Computed values

We ran r2SCAN meta-GGA on Pd2Cu3Au (space group P4/mmm) and found that its field gradient Vzz (Pd) is 0.04 ×10²¹ V/m².
When Ag<sub>5</sub>AsSe<sub>4</sub>Cl<sub>2</sub> (space group Amm2, orthorhombic) is calculated with r2SCAN+rVV10 shifted to the HSE06 gap, the calculated onset above band gap is 0.31 eV, the onset of direct absorption at 10 per μm is 2.07 eV, the direct absorption at 589 nm is 12 per μm and the efficiency of an ideal solar cell 0.5 μm thick by direct absorption is 22.9 %.
We ran r2SCAN + spin-orbit coupling on CsKZrCl6 (space group P-31c) and found that its valence spin splitting is 0.00 meV, its valence spin splitting coefficient α is 0.00 eV Å, its conduction spin splitting is 0.00 meV and its conduction spin splitting coefficient α is 0.00 eV Å.
We ran r2SCAN meta-GGA on Pd<sub>4</sub>Sr<sub>3</sub>Si<sub>2</sub> (space group C2/m, monoclinic) and found that its field gradient Vzz (Si) is 2.28 ×10²¹ V/m² and its field gradient's asymmetry (Si) is 0.29.
When SnTe<sub>2</sub> (space group P6<sub>3</sub>mc, hexagonal) is calculated with r2SCAN+rVV10, the volume is 31.7 Å³/atom.
When La<sub>4</sub>Sb<sub>2</sub>AsN<sub>2</sub> (space group C2/m, monoclinic) is calculated with r2SCAN+rVV10, the states at the Fermi level is 0.34 per eV per atom.
When Cr<sub>2</sub>VGe (space group Ama2, orthorhombic) is calculated with r2SCAN meta-GGA, the formation energy is -0.14 eV/atom.
We ran r2SCAN meta-GGA on PtCoMoV (space group Pmmm, orthorhombic) and found that its largest spin moment within a sphere is 1.26 μB.
We ran r2SCAN meta-GGA on La2Zn17 (space group R-3m) and found that its unscreened plasma energy of free electrons is 4.07 eV, its least unscreened plasma energy over polarisations is 4.01 eV, its lowest plasmon is 12.40 eV, its plasmonic quality −ε1/ε2 at 633 nm is 0.10, its sunlight absorbed by an opaque piece is 33 % and its daylight through a 10 nm film is 11 %.
When Sc2MnPd5 (space group Pbam) is calculated with r2SCAN meta-GGA, the resistivity times mean free path along worst axis is 34.1 ×10⁻¹⁶ Ω m² and the spin polarisation of current is 19 %.
When BiSbTeSe<sub>2</sub> (space group R3m, rhombohedral) is calculated with r2SCAN+rVV10, the shear modulus is 20.6 GPa, the Young's modulus is 51.3 GPa, the Poisson ratio is 0.25, the density is 6.83 g/cm³, the hydrostatic bulk modulus is 30.6 GPa and the universal anisotropy index is 1.6. In experiments on BiSbTeSe2 (alloy, R-3m), the bulk modulus is 46.5 GPa (high-pressure X-ray diffraction).
When GaBiS<sub>3</sub> (space group Ama2, orthorhombic) is calculated with r2SCAN+rVV10 (remark: elastically unstable), the density is 4.87 g/cm³.
We ran HSE06 hybrid DFT on NiCuAgF<sub>6</sub> (space group P-31c, trigonal) and found that its sizes of the largest moments within atomic spheres (Ni) is 1.77 μB, its sizes of the largest moments within atomic spheres (Cu) is 1.19 μB and its sizes of the largest moments within atomic spheres (F) is 0.14 μB.
We ran r2SCAN meta-GGA on Y3NiZn2 (space group Pnma) and found that its states at the Fermi level per eV per atom of its element (Y 4d) is 0.82, its states at the Fermi level per eV per atom of its element (Ni 3d) is 0.30 and its states at the Fermi level per eV per atom of its element (Zn 3d) is 0.010.
When Rb2La2PaSe6 (space group C2/m) is calculated with r2SCAN+rVV10, the site moments (Pa) is 0.96 μB.
We ran r2SCAN meta-GGA on ZnNiSb<sub>2</sub> (space group P-3m1, trigonal) and found that its states at Fermi level with spin-orbit coupling is 0.38 per eV per atom.